Computed values

At the DFT (PBE) level, U2N2Te [I4/mmm] shows a maximum on-site magnetic moment of 1.52 Bohr magnetons, a volume magnetization μ0M of 0.49 T, an unsigned degree of spin polarisation at EF of 100 % and an E(lowest non-FM order) − E(FM) of 41 meV per magnetic atom.

According to r2SCAN meta-GGA, hexagonal FeO3Sr [P6_3/mmc] has a maximum on-site magnetic moment of 3.54 Bohr magnetons, a volume magnetization μ0M of 0.68 T, an unsigned degree of spin polarisation at EF of 100 % and an E(lowest non-FM order) − E(FM) of 7 meV per magnetic atom. Measurements on FeO3Sr (Pm-3m) find a saturation moment per atom of 0.7 μB (in a saturating field, 4 K, pulsed-field magnetization along [111]). Measurements on FeO3Sr (cubic perovskite, Pm-3m) find an ordered moment of 2.7 μB (for Fe, 77 K, stoichiometric, helical order).

At the r2SCAN+rVV10 level, tetragonal BaBrO3U [I4mm] (remark: the magnetic order is undecided) shows a maximum on-site magnetic moment of 0.79 Bohr magnetons, a volume magnetization μ0M of 0.09 T and an E(lowest non-FM order) − E(FM) of 0.0 meV per magnetic atom.

According to r2SCAN+U, tetragonal F4Mn [I4/mmm] has a maximum on-site magnetic moment of 2.32 Bohr magnetons, a volume magnetization μ0M of 0.00 T and an E(lowest non-FM order) − E(FM) of -19.7 meV per magnetic atom.